Rb2TaNbO6 in Pmm2, at 10 GPa; PBEsol; volume: 12.5 Å³ per atom
Sc7InN8 in C2/m, -1% biaxial strain in the (010) plane; PBE; volume: 11.5 Å³ per atom
cubic Hf3 O8 Sn1 in P-43m, No. 215; PBEsol; volume: 11.0 Å³ per atom
tetragonal O6 Pb2 Sn1 Ti1 in P4/mmm, No. 123, under an applied pressure of 4 GPa; PBEsol; volume: 12.5 Å³ per atom
InGa2P3 in P3m1; PBEsol; volume: 21.8 Å³ per atom
face-centered cubic Zr; PBEsol; volume: 22.3 Å³ per atom [lab value: Zr (Im-3m): volume = 23.72 Å³/atom (diffraction)]
orthorhombic Ga1 In2 S3 in Immm, No. 71, (001)-plane biaxial strain: -0.75%; PET-OMat-S (machine-learned potential); volume: 21.8 Å³ per atom
Ti2AlN in P63/mmc, -1% biaxial strain in the (0001) plane; PET-MAD-S 1.6 (machine-learned potential); volume: 13.0 Å³ per atom